| formula | symmetry | case | functional | volume [Å³/atom] | expt. |
|---|---|---|---|---|---|
| Ir5 Pd1 | P4/mmm | - | GAM | 14.6 | - |
| MgC₂ (magnesium dicarbide) | P4₂/mnm | -0.8% biaxial strain in the (001) plane | PBEsol | 12.4 | - |
| CaF₂ (calcium difluoride) | P6₃/mmc | - | HSE06 | 12.5 | CaF2 (Fm-3m): volume = 13.59 Å³/atom (diffraction) |
| Cd1 Mg1 O7 Zn5 | R3m | at 2.5 GPa | PET-MAD-S 1.6 (machine-learned potential) | 12.1 | - |